| Formula | Symmetry | Case | measured | Method | Calculated smallest direct band-gap energy Eg,dir [eV] |
|---|---|---|---|---|---|
| gamma-tin(IV) nitride | - | on the r2SCAN structure | band gap = 1.6 eV (γ, spinel, direct, approximate) | HSE06 with spin-orbit coupling | 1.64 |
| monoclinic CsInTe₂ | C2/c | - | - | r2SCAN0 | 3.22 |
| monoclinic Bi₄O₃(BO₃)₂ | P2₁/c | - | band gap = 3.02 eV | PBE0 | 4.80 |
| KY(TeO3)2 | Pnma | - | - | r2SCANh | 4.18 |
| c-hafnium(IV) nitride | - | - | band gap = 2.05 eV (soft X-ray absorption and emission spectroscopy) | AM05 | 1.03 |
| monoclinic lead sesquioxide | P2₁/c | - | - | LDA | 1.21 |
| orthorhombic silver tungsten oxide | Pnn2 | on the r2SCAN structure | optical gap = 3.22 eV (at an unstated temperature, on a commercial sample) | r2SCAN0 | 3.96 |
| orthorhombic BaLa₂In₂Se₇ | Pbam | - | - | r2SCAN | 1.22 |